## HTT lanthanum copper oxide, +3.6% biaxial strain in the (110) plane
GGA-PBEsol results
V/N: 14 Å³ per atom
lab value: unstrained La2CuO4 (Cmce): volume = 13.63 Å³/atom (diffraction)

## cristobalite-type boron orthophosphate, +0.75% biaxial strain in the (001) plane
MACE-MPA-0+D3(BJ) (machine-learned potential) results
V/N: 11 Å³ per atom
lab value: unstrained BPO4 (I-4): volume = 10.38 Å³/atom (diffraction)

## β-trimagnesium diarsenide
GGA-PBEsol results
V/N: 21 Å³ per atom
lab value: Mg3As2 (Pn-3m): volume = 22.70 Å³/atom (diffraction)

## tetragonal SnPbTe2 (P4/mmm)
PET-OMat-S (machine-learned potential) results
V/N: 34 Å³ per atom

## monoclinic TaTi3O8 (P2/m)
r²SCAN results
V/N: 11 Å³ per atom

## monoclinic ordered NbAs0.75P0.25 (Cm)
GGA-PBEsol results
V/N: 17 Å³ per atom

## orthorhombic elemental phosphorus (P) (Cmce), at 0.5 GPa
LDA results
V/N: 17 Å³ per atom
lab value: P (Cmce) at ambient pressure: volume = 19.03 Å³/atom (293 K, diffraction)

## MnFeNi6 (P4/mmm), -1.2% biaxial strain in the (110) plane
MEAM (force field) results
V/N: 11 Å³ per atom

## orthorhombic ordered AlSb0.75As0.25 (Amm2)
PET-OMAD-S (machine-learned potential) results
V/N: 28 Å³ per atom

## tetragonal Mo2LaLiO8 (I-4), at 8 GPa
GGA-PBE results
V/N: 12 Å³ per atom

## tetragonal MoTaN (P4/nmm)
r²SCAN results
V/N: 12 Å³ per atom
lab value: volume = 12.34 Å³/atom (diffraction)

## Ga2PAs (Pmn21)
GGA-PBEsol results
V/N: 21 Å³ per atom

## hexagonal NiFe7 (P-6m2)
MACE-MPA-0 (machine-learned potential) results
V/N: 11 Å³ per atom

## orthorhombic Ni5PtFe2 (Pmmm)
PET-OMat-S (machine-learned potential) results
V/N: 12 Å³ per atom

## hexagonal germanium(II) selenide (GeSe) (P63/mmc)
LDA results
V/N: 22 Å³ per atom
lab value: GeSe (Pnma): volume = 22.57 Å³/atom (diffraction)

## hexagonal CuCo (P-6m2)
MEAM (force field) results
V/N: 12 Å³ per atom

## Ta2SiGe3 (Amm2)
RPBE results
V/N: 17 Å³ per atom

## monoclinic CuSbS2O8 (Pm)
PET-MAD-S 1.6 (machine-learned potential) results
V/N: 13 Å³ per atom

## monoclinic TaAlP2Cl2 (P2/m)
GGA-PBEsol results
V/N: 18 Å³ per atom

## fcc titanium, +0.8% uniaxial strain along [110]
PET-OMat-S (machine-learned potential) results
V/N: 17 Å³ per atom
lab value: unstrained Ti (P63/mmc): volume = 17.64 Å³/atom (diffraction)

## B3 zinc monoxide, -1.5% biaxial strain in the (111) plane
Tersoff (force field) results
V/N: 12 Å³ per atom
lab value: unstrained ZnO (P63mc): volume = 11.90 Å³/atom (298 K, diffraction)

## tetragonal ordered Sc0.5Ga0.5N (P4/mmm), -0.8% uniaxial strain along [110]
optB88-vdW results
V/N: 11 Å³ per atom

## trigonal GaBNAs (P3m1)
rev-vdW-DF2 results
V/N: 14 Å³ per atom

## SrAgNiAs2 (I-4m2), +1% biaxial strain in the (001) plane
MACE-MPA-0 (machine-learned potential) results
V/N: 21 Å³ per atom

## RhCo (P-6m2), +1.2% biaxial strain in the (10-10) plane
SevenNet-l3i5 (machine-learned potential) results
V/N: 13 Å³ per atom

## CdMnSe2 (Cm)
PET-OMat-S (machine-learned potential) results
V/N: 28 Å³ per atom

## rhombohedral Al2GaInO6 (R3), at 7.5 GPa
MACE-MPA-0 (machine-learned potential) results
V/N: 10 Å³ per atom

## tetragonal TiZrCaSrO6 (P4/n), +2.4% uniaxial strain along [110]
rigid-ion Morse (force field) results
V/N: 13 Å³ per atom

## monoclinic GeSiN2O (Cc)
SevenNet-0+D3(BJ) (machine-learned potential) results
V/N: 13 Å³ per atom

## monoclinic YAg2PS4 (C2/m)
PET-OMAD-S (machine-learned potential) results
V/N: 18 Å³ per atom

## orthorhombic ordered Sn0.5Si0.5 (Pmma), -3% biaxial strain in the (010) plane
MACE-MPA-0 (machine-learned potential) results
V/N: 26 Å³ per atom

## monoclinic Ni2PtCoSi4 (Pm)
LDA results
V/N: 12 Å³ per atom